zinc silicon nitride [#122], +2% biaxial strain in the (110) plane, other dimensions held by PET-OMat-S (machine-learned potential) (remark: without LO-TO splitting) => top zone-centre optical mode 819 1/cm
Fe2CeSi2 [#139] by SevenNet-l3i5 (machine-learned potential) (remark: without LO-TO splitting) => top zone-centre optical mode 399 1/cm
AuInSTe [I212121] by DFT (r2SCAN) (remark: without LO-TO splitting) => top zone-centre optical mode 279 1/cm
SiGe4C [#156], +0.75% uniaxial strain along [1-100] by GFN1-xTB (tight binding) (remark: without LO-TO splitting) => top zone-centre optical mode 528 1/cm
SnMgBr6 [#148], +3% biaxial strain in the (0001) plane by DFT (r2SCAN) (remark: without LO-TO splitting) => top zone-centre optical mode 217 1/cm
SnMgTe2 [#156] by SevenNet-l3i5 (machine-learned potential) (remark: without LO-TO splitting) => top zone-centre optical mode 227 1/cm
Mo2IrSi3 [P4/mmm] by BEEF-vdW (remark: without LO-TO splitting) => top zone-centre optical mode 354 1/cm
PbSi7 [P3m1] by DFT-PBEsol (remark: without LO-TO splitting) => top zone-centre optical mode 473 1/cm
Al3GaN3As [#8] by DFT-PBEsol (remark: without LO-TO splitting) => top zone-centre optical mode 636 1/cm
SnTi3N2 [#194] by DFT-PBEsol (remark: without LO-TO splitting) => top zone-centre optical mode 537 1/cm
VWSiGe3 [#38] by DFT-PBEsol (remark: without LO-TO splitting) => top zone-centre optical mode 325 1/cm
Al2Ga2N3As [#156], +3% biaxial strain in the (0001) plane by DFT-PBEsol (remark: without LO-TO splitting) => top zone-centre optical mode 681 1/cm
Co2LuGe2 [#139] by HISS (remark: without LO-TO splitting) => top zone-centre optical mode 338 1/cm
tellurantimony (antimony telluride) by DFT (LDA) (remark: without LO-TO splitting) => top zone-centre optical mode 168 1/cm [experiment: highest zone-centre phonon 165 cm⁻¹ (rhombohedral, Raman spectroscopy)]
AlB2-type BaGa2 [P6/mmm] by hybrid DFT (HSE06) (remark: without LO-TO splitting) => top zone-centre optical mode 187 1/cm
CdCaO2 [#152], on the lattice of SrCdO2 by DFT-PBEsol (remark: without LO-TO splitting) => top zone-centre optical mode 434 1/cm
ordered Ga1.5Al0.5AsBi [#35] by PET-OMAD-S (machine-learned potential) (remark: without LO-TO splitting) => top zone-centre optical mode 314 1/cm
ordered Ga0.5Al0.5P0.75Sb0.25 [#5], at 3 GPa by PET-OMat-S (machine-learned potential) (remark: without LO-TO splitting) => top zone-centre optical mode 444 1/cm
Pb4CdS3Se2 [I4mm], +1.5% biaxial strain in the (110) plane by MACE-MPA-0 (machine-learned potential) (remark: without LO-TO splitting) => top zone-centre optical mode 219 1/cm
AlNi2Sr [#166] by hybrid DFT (HSE06) (remark: without LO-TO splitting) => top zone-centre optical mode 335 1/cm
silver nitrate [#167], +4.5% shear strain between [0001] and [11-20] by DFT-PBEsol (remark: without LO-TO splitting) => top zone-centre optical mode 1302 1/cm
AgMo7 [#123] by MACE-MPA-0 (machine-learned potential) (remark: without LO-TO splitting) => top zone-centre optical mode 217 1/cm
ramsdellite titanium dioxide, at 10 GPa by hybrid DFT (HSE06) (remark: without LO-TO splitting) => top zone-centre optical mode 938 1/cm [experiment: TiO2 (rutile, P42/mnm) at ambient pressure: highest zone-centre phonon 826 cm⁻¹ (Raman)]
ordered Ge0.25Si0.75 [#122], +3% uniaxial strain along [100] by DFT (LDA) (remark: without LO-TO splitting) => top zone-centre optical mode 493 1/cm [experiment: Ge0.25Si0.75 (diamond-type random alloy, Fd-3m): highest zone-centre phonon 502 cm⁻¹ (film, 300 K, Raman scattering)]
hafnium monosulfide [#109] by PET-OMat-S (machine-learned potential) (remark: without LO-TO splitting) => top zone-centre optical mode 346 1/cm
ScGd3S [#221] by DFT-PBEsol (remark: without LO-TO splitting) => top zone-centre optical mode 352 1/cm
TlSiS3 [#162], +0.5% biaxial strain in the (0001) plane by PET-OMAD-S+D3(BJ) (machine-learned potential) (remark: without LO-TO splitting) => top zone-centre optical mode 538 1/cm
AgNaF6 [#148], +2% uniaxial strain along [1-100] by DFT (r2SCAN) (remark: without LO-TO splitting) => top zone-centre optical mode 636 1/cm
LuKO2 [#194], +4.5% shear strain between [1-100] and [11-20] by DFT (r2SCAN) (remark: without LO-TO splitting) => top zone-centre optical mode 512 1/cm
ordered Zn0.5Cd0.25Hg0.25S0.75Se0.25 [#6], -2.4% biaxial strain in the (001) plane by Stillinger-Weber (force field) (remark: without LO-TO splitting) => top zone-centre optical mode 451 1/cm
SrTiSb [I4/mmm] by MACE-MPA-0 (machine-learned potential) (remark: without LO-TO splitting) => top zone-centre optical mode 163 1/cm
CdCu4Sc [#216], -2.4% biaxial strain in the (110) plane by PET-MAD-S 1.6 (machine-learned potential) (remark: without LO-TO splitting) => top zone-centre optical mode 332 1/cm